Computed values

formula, space group, system, experiment, method, remark, result
SnSe, I4/mmm, -, "SnSe (Pnma): formation enthalpy = -21.7 kcal/mol (298 K, hot-zone calorimetry)", hybrid DFT (HSE06), doubtful: it includes the strain energy of another functional's geometry, ΔE_f -0.37 eV/atom
As4SO7, "P-1, no. 2", under 3 GPa, -, rev-vdW-DF2, -, calculated electronic band gap 2.17 eV
Pd2NpSi2, "I4/mmm, no. 139", -, -, DFT (LDA), not the ground state, ΔE_f -0.50 eV/atom
BiIn2LaSe4, "P2/m, no. 10", -, -, hybrid DFT (HSE06), -, calculated electronic band gap 0.34 eV
Ti2Ca2As2OCl2, "I4/mmm, no. 139", ε_biax = -0.75% in the (001) plane, -, PET-OMat-S (machine-learned potential), -, volume per atom 19.3 Å³/atom
Ni2Ag7, "Fmmm, no. 69", -, -, PET-OMat-S (machine-learned potential), -, K_0 101 GPa
Ga5FeLu, "P4/mmm, no. 123", -, -, PBEsol+SOC, -, density of states within about 0.2 eV of the Fermi energy 0.425 states/eV per atom
C18H12P4, "P-1, no. 2", under 3 GPa, -, HLE17, -, electron band mass 0.65 m_e
MgCdGe, F-43m, +1.5% uniaxial strain along [111], -, PET-OMAD-S (machine-learned potential), -, "strain-induced change in total energy 0.959 meV per atom; σ (uniaxial, tension positive) 0.995 GPa"
CuAgGeS3, Cm, -1.5% biaxial strain in the (001) plane, -, DFT (PBEsol), -, strain-induced change in total energy 2.440 meV per atom; ⟨σ_∥⟩ (tension positive) -1.275 GPa
CuGaInO4, "R3m, no. 160", -, -, DFT (PBEsol), -, volume per atom 11.5 Å³/atom
VTi3O8, "Immm, no. 71", ε_biax = -1.5% in the (100) plane, -, DFT (r2SCAN), -, volume per atom 10.1 Å³/atom
AgPt6Fe, "I4/mmm, no. 139", -, -, DFT (r2SCAN), -, calculated electronic band gap 0.00 eV
ordered Ge6.5Si0.5C, "Cm, no. 8", -, -, DFT (r2SCAN), -, volume per atom 19.6 Å³/atom
C4H5N3O2, "P1, no. 1", under 1 GPa, -, HSE12, -, calculated E_g^dir 3.425 eV
Ti3TaTl2C2, P3m1, -, -, PET-MAD-S 1.6 (machine-learned potential), -, Hill-averaged shear modulus G_H 73.05 GPa; Young's modulus (Voigt–Reuss–Hill average) 182.9 GPa; second-order elastic constant C11 226.2 GPa; second-order elastic constant C12 62.58 GPa; second-order elastic constant C13 73.27 GPa; second-order elastic constant C33 236.9 GPa
Al3CoTi4, "Cm, no. 8", ε_biax = -0.5% in the (001) plane, -, hybrid DFT (HSE06), -, calculated electronic band gap 0.00 eV
Pt5ScSb, "P4/mmm, no. 123", under uniaxial strain of +2.4% in the [100] direction, -, OFR2, -, "density of states within about 0.2 eV of the Fermi energy 0.160 states/eV per atom; strain-induced change in total energy 4.881 meV per atom; σ (uniaxial, tension positive) 3.902 GPa"
zavaritskite (bismuthyl fluoride), -, -, volume = 14.57 Å³/atom (diffraction), PBEsol+U, -, volume per atom 15.1 Å³/atom
C6H3F3, "C2/c, no. 15", -, -, DFT (LDA), -, electron band mass 2.92 m_e
Au4B, "R-3m, no. 166", ε_biax = -0.8% in the (0001) plane, -, DFT (r2SCAN), -, volume per atom 16.2 Å³/atom
LaLuCl2Br4, C2, -, -, rev-vdW-DF2, -, volume per atom 34.7 Å³/atom
GaMg, "C2/m, no. 12", -, "GaMg (I41/a): formation enthalpy = -21.07 kJ/mol (derived from measured fusion and liquid mixing enthalpies, fusion and mixing calorimetry)", RPA@r2SCAN, -, ΔE_f -0.10 eV/atom
tin(IV) oxide, "P6_222, no. 180", -, -, DFT (r2SCAN), doubtful, hole effective mass m_h* harmonically averaged over directions 6.465 m_e
Co2CuAl3, P4/mmm, +0.75% biaxial strain in the (100) plane, -, AM05, -, density of states within about 0.2 eV of the Fermi energy 0.418 states/eV per atom; strain-induced change in total energy 1.170 meV per atom; ⟨σ_∥⟩ (tension positive) 2.079 GPa
WMo2Se6, P-6m2, -3% biaxial strain in the (0001) plane, -, HSE06+D3, -, calculated electronic band gap 1.49 eV
ordered In0.375Ga0.5Al0.125P, "Pm, no. 6", sheared by +2.25% between the [100] and [010] axes, -, HSE06@PBE, -, calculated electronic band gap 1.76 eV
AlHfGe, "Cmcm, no. 63", ε_biax = +1.5% in the (001) plane, -, DFT (r2SCAN), -, density of states within about 0.2 eV of the Fermi energy 0.390 states/eV per atom; strain-induced change in total energy 3.776 meV per atom; ⟨σ_∥⟩ (tension positive) 2.368 GPa
Sn2HfS6, "C2/m, no. 12", -, -, HSE06+D3(BJ), -, calculated E_g^dir 2.010 eV
WZ gallium monoarsenide, -, ε_biax = +1.5% in the (11-20) plane, unstrained GaAs (phase not stated): electron mass = 0.067 m_e (isotropic), hybrid DFT (HSE06), -, electron band mass 0.06 m_e
Zn3NaCsO4, "Cm, no. 8", -, -, DFT (r2SCAN), -, volume per atom 14.3 Å³/atom
ZnGa2GeO6, R3, -, -, DFT (PBEsol), -, ΔE_f -1.81 eV/atom